Formula & Symmetry & Case & Theory & Volume per atom [Å³ per atom] & experiment \\
\hline
Ga$_{2}$AlSbAs$_{2}$ & No. 119 & - & DFT (PBE) & 25.7 & - \\
ZrNi2Al & Fm-3m & - & DFT (PBEsol) & 13.9 & - \\
ordered Sc$_{0.5}$Ga$_{0.5}$N & No. 166 & (0001)-plane biaxial strain: +1% & rSCAN & 10.6 & - \\
wurtzite ZnO & P63mc & +3.6% biaxial strain in the (0001) plane & PET-MAD-S 1.6 (machine-learned potential) & 12.2 & unstrained ZnO (P63mc): volume 11.90 Å³/atom (298 K, diffraction) \\